DFT results

Crystal  Space group  System  Method  Remark  Result  lab value
B2 PdAl  -  +2.4% (001) biaxial strain  HSE06  -  density of states N(E) averaged over approximately EF ± 0.2 eV 0.263 states/eV per atom; ⟨vF⟩ 12.61 10⁵ m/s  -
KY2NbO6  C2/m, monoclinic  -  HSE06  -  volume 14 Å³ per atom  -
Cr3Si-type Ti3Hg  -  -  PBEsol  -  ΔHf -0.2 eV/atom  -
Ba4C3F  Pm-3m  on the lattice of Ba4O3F  LDA  -  density of states N(E) averaged over approximately EF ± 0.2 eV 1.186 states/eV per atom  -
SrN6  Fddd, orthorhombic  -  HSE06  -  lattice parameter a 6.120 Å; lattice constant b 11.58 Å; c lattice constant 12.03 Å; D_calc 2.674 g cm⁻³; mean nearest-neighbour (NN) spacing 1.384 Å; average distance between Sr and its 8 nearest neighbours 2.719 Å  a = 6.12, b = 11.546, c = 11.826 Å (single crystal, single-crystal X-ray diffraction, on the paper's own axes), density 2.73 g/cm³
ilmenite NaNbO3  -  -  r²SCAN  -  total (electronic + ionic) dielectric constant 14  NaNbO3 (Pbcm): static permittivity 600 (single crystal)
NaMg2AlS4  I-42m, tetragonal  -  PBEsol  -  ΔHf -1.3 eV/atom  -
RhBiSe  P213  at 10 GPa  HSE12s  -  lowest ω_opt(Γ) (< 0 if imaginary) 86.54 cm-1  -
Sc2C3N6  C2/m  -  PBEsol  -  total (electronic + ionic) dielectric constant 15  -
SrPdZn4  P-6m2  -  PBEsol  -  bulk elastic modulus 77 GPa  -
I8BrCl3  P1, triclinic  -2.25% (100) biaxial strain  r2SCAN+D3(BJ)  without LO-TO splitting  highest-frequency Γ mode without LO–TO splitting 313 cm-1  -
RhCuAl6  Fm-3m, cubic  -  PBEsol  without LO-TO splitting  highest-frequency Γ mode without LO–TO splitting 404 cm-1  -
C4N6  Cmce, orthorhombic  P = 6 GPa  r2SCAN+D3(BJ)  -  lowest ω_opt(Γ) (< 0 if imaginary) 93.36 cm-1  -
CaC4S4  I41/amd, tetragonal  -  r²SCAN  doubtful  directional harmonic mean hole mass ⟨1/mh*⟩⁻¹ 1.831 m₀  -
SrLi2SiTe4  I-42m, tetragonal  +2.4% (001) biaxial strain  r²SCAN  -  strain energy 4.935 meV atom⁻¹; avg. in-plane stress (+ = tension) 1.070 GPa  -
1T-VSe2  P-3m1  +1% uniaxial strain along [0001]  r2SCAN+rVV10  -  density of states N(E) averaged over approximately EF ± 0.2 eV 0.519 states/eV per atom; ⟨vF⟩ 1.801 10⁵ m/s; near-EF spin polarization 83.85 %; max. atomic spin moment ms 1.317 μ_B  -
HfGeSi2O8  Immm, orthorhombic  -  HSE06  -  calculated band gap 4.5 eV  -
wurtzite-derived Mg2SbN3  Cmc21  -  r2SCAN+SOC  doubtful: it includes the strain energy of another functional's geometry  ΔHf -0.5 eV/atom  -
TaSn3S4Se4  P3m1, trigonal  -  rev-vdW-DF2  -  density of states N(E) averaged over approximately EF ± 0.4 eV 0.255 states/eV per atom  -
Pb2TiSe2S2  Fmm2, orthorhombic  constrained to the Cd2TiSe2S2 lattice  r2SCAN+rVV10  -  density of states N(E) averaged over approximately EF ± 0.2 eV 0.121 states/eV per atom  -
MgPdO3  R-3, rhombohedral  -  PBEsol  -  volume 10 Å³ per atom  -
YInSe2  R3m  -  PBEsol  doubtful: the gap is so narrow that the bands may be inverted  electron effective mass 0.36 m₀  -
SrMg2H6  P4/mmm, tetragonal  P = 16 GPa  HSE06  -  lowest ω_opt(Γ) (< 0 if imaginary) -344.8 cm-1  -
SrMg2AsP  P3m1, trigonal  superlattice with 1/1 periodicity  PBEsol+D3  -  ΔHf -1.0 eV/atom  -
InMnGaF6  P312, trigonal  -  HSE06  doubtful: two programs disagree under PBEsol  calculated band gap 4.5 eV  -
Ga4AlSb5  I-4m2  -  PET-OMAD-S (machine-learned potential)  -  ΔHf -0.1 eV/atom  -
KNa2POS3  Cm, monoclinic  -  HSE06  -  electron effective mass 0.38 m₀  -
Sc2InAl2N5  I4mm, tetragonal  -  MS1  -  calculated band gap 1.2 eV  -
AcAlTe2  P21/m, monoclinic  -  LDA  -  ΔHf -1.0 eV/atom  -
Ba2HfOS3  Immm  -  MS1  -  volume 24 Å³ per atom  -
AlB2N3  P3m1  +2% biaxial strain in the (11-20) plane  G0W0+BSE  -  refractive index at 589 nm including excitonic effects 2.215  -
In2Si2O7  C2/m  -  r2SCAN-L  -  volume 12 Å³ per atom  volume 11.89 Å³/atom (300 K, diffraction)